DFT results

monoclinic WPb$_{2}$O$_{5}$ in C2/m, monoclinic / r²SCAN / magnetic moment 0.0 μB per atom
tetragonal ThGaTlSe$_{4}$ in P4/nbm, tetragonal / r²SCAN / mean atomic volume 28 A^3/atom
Hf15OsO32 in P1 / r²SCAN / heat of formation -3.6 eV/atom
orthorhombic Bi$_{6}$PdRh in Pmmn, orthorhombic, (010)-oriented surface / r²SCAN / specific surface energy 0.6 J/m2
RbSiF5 in P212121, (101) surface / r2SCAN+rVV10 (remark: perhaps lowered by a distortion) / specific surface energy 0.3 J/m2
CaSiP2 in I-42d / HSE / theoretical lowest direct bandgap 2.27 eV
trigonal Ta$_{6}$Zr$_{3}$CsN$_{12}$ in P$\bar{3}$1m, trigonal / r²SCAN / mean atomic volume 15 A^3/atom
tetragonal MnCaSi in P4/nmm, tetragonal, (001)-oriented surface / r²SCAN (remark: on (001), N next to Ca, H to Si) / r2SCAN dissociative adsorption energy of NH$_{3}$ (adjacent fragments) -0.80 eV
tetragonal sodium pentafluoroorthotellurate in P4/n, tetragonal / HSE / theoretical lowest direct bandgap 5.37 eV / theoretical band gap with SOC 5.35 eV
triclinic Co$_{4}$Te$_{3}$O$_{12}$ in P$\bar{1}$, triclinic / r2SCAN+U+rVV10 / mean atomic volume 12 A^3/atom
Mg3C4H4I6 in P-3 / r²SCAN / mean atomic volume 23 A^3/atom
tetragonal Na$_{2}$CaAl$_{2}$SiO$_{12}$P$_{2}$ in I4$_{1}$/acd, tetragonal, metal: Na, role: anode / r²SCAN / mean Na half-cell voltage on discharge to 0.05 V 0.63 V / Na storage capacity down to 0.05 V 804 mAh/g / relative volume change upon reaction with sodium down to 0.05 V 141 %
trigonal HfCu$_{2}$I$_{6}$ in P$\bar{3}$, trigonal, (10$\bar{1}$0)-oriented surface / r2SCAN+rVV10 (remark: may be polar) / specific surface energy 0.2 J/m2
orthorhombic In$_{4}$ZnCd$_{4}$Cu$_{4}$Li$_{2}$GeSe$_{16}$ in Pmm2, orthorhombic / r2SCAN+rVV10 / theoretical band gap E$_{g}$ 0.3 eV
Na2LaNdTe4 in Cm, (010) surface / r²SCAN / specific surface energy 0.6 J/m2
monoclinic Nb$_{12}$AuLi$_{59}$O$_{60}$ in P2/m, monoclinic / r²SCAN / mean atomic volume 10 A^3/atom
BaCa(CO3)2 in P21/m / PBEsol ΔSCF, scaled to measurement / estimated E$_{abs}$ (Ce³⁺, lowest 4f→5d) 3.54 eV
orthorhombic GaFe$_{8}$Ge$_{2}$ in Immm, orthorhombic / r²SCAN / density 7.78 g/cm3 / E$_{compound}$ − E$_{competing}$ phases 97 meV/atom / cohesive energy (E$_{coh}$) 4.35 eV/atom / electronic DOS g(E$_{F}$) 0.50 per eV per atom
MgMn3Mo4O16 in C2/m / r2SCAN+U / bulk modulus B$_{0}$ 60 GPa
orthorhombic EuLaN$_{3}$ in Cmcm, orthorhombic, (100)-oriented surface / r²SCAN / work function 2.3 eV
K2PbSnBr2Cl4 in P1 / r2SCAN+rVV10 / magnetic moment 0.0 μB per atom
CaFe2O4-type monocalcium gallate / r²SCAN / bulk modulus B$_{0}$ 190 GPa
orthorhombic Mg$_{4}$KP$_{3}$ in Cmcm, orthorhombic, P vacancy (V$_{\mathrm{P}}$) / the study of a defect in DD-RSH-CAM (with r2SCAN's lattice and size correction) / depth of the defect donor level below the conduction band edge (DD-RSH-CAM functional) 0.50 eV / acceptor charge transition level (CTL) of the defect above E$_{V}$ in DD-RSH-CAM 2.69 eV / DD-RSH-CAM depth of the deepest anion vacancy defect level, measured from the nearer of the VBM and CBM 0.72 eV
Sc2CO in P-6m2 / r²SCAN / mean atomic volume 14 A^3/atom
tetragonal TiCu$_{4}$S$_{4}$ in I$\bar{4}$2m, tetragonal / r2SCAN+rVV10 / theoretical lowest direct bandgap 1.87 eV
tetragonal Hg$_{2}$Zr in P4/mmm, tetragonal / r²SCAN / maximum local magnetic moment 0.38 Bohr magnetons / saturation magnetization 0.00 T / spin polarization ratio at the Fermi energy (absolute value) 0.00 % / energy by which FM order is favored over the best competing order -8 meV per magnetic atom
GaCrO3 in R3c / HSE / heat of formation -2.1 eV/atom
monoclinic HfNiY$_{2}$O$_{6}$ in P2$_{1}$/c, monoclinic, (112)-oriented surface / r2SCAN+U / ionization energy 6.0 eV
hexagonal AlWC$_{2}$ in P6$_{3}$/mmc, hexagonal, (10$\bar{1}$2)-oriented surface / r²SCAN / work function 4.4 eV
monoclinic Al$_{3}$Zn$_{2}$Cd$_{2}$Cu$_{3}$Te$_{8}$Se$_{2}$ in C2, monoclinic / r²SCAN / mean atomic volume 28 A^3/atom
BeThN2 in P21/c / r²SCAN / heat of formation -1.5 eV/atom
SnS in P213, no spin / r2SCAN+rVV10 / heat of formation -0.5 eV/atom; vs measured: SnS (Pnma): formation enthalpy -100 kJ/mol (298 K)